Computed values

## PtSi4(101) surface (P4/nbm, no. 125), thickness t = 7.3 Å
PBE results
calculated band gap: 0.00 eV

## hexagonal close-packed Ir(10-10) surface, thickness t = 11.9 Å
r²SCAN+rVV10 results
calculated band gap: 0.00 eV
lab value: bulk Ir (fcc, Fm-3m): band gap 0 eV (a metal, no gap)

## CsRbGeF6(110) surface (F-43m, no. 216), thickness t = 12.7 Å
HSE06@PBE results
calculated band gap: 8.10 eV

## SnP (P-3m1), (11-20) surface, 4.2 Å film
LDA results
calculated band gap: 0.00 eV

## CaGeN2 (I-42d, no. 122)
r²SCAN+D3(BJ) results
calculated band gap: 3.35 eV

## WSBr (F-43m), (001) surface, 5.0 Å film
HSE06@PBE results
calculated band gap: 1.09 eV

## HfSiO4(110) surface (F-43m, no. 216), thickness t = 11.7 Å
HSE06@PBE results
calculated band gap: 2.57 eV
lab value: bulk HfSiO4 (amorphous): band gap 6.0 eV

## Rb2PdC2 (P-3m1, no. 164)
r2SCAN results
calculated band gap: 1.69 eV
lab value: optical gap 2.77 eV (at the absorption edge's inflection point, at an unstated temperature, by diffuse reflectance, on a powder)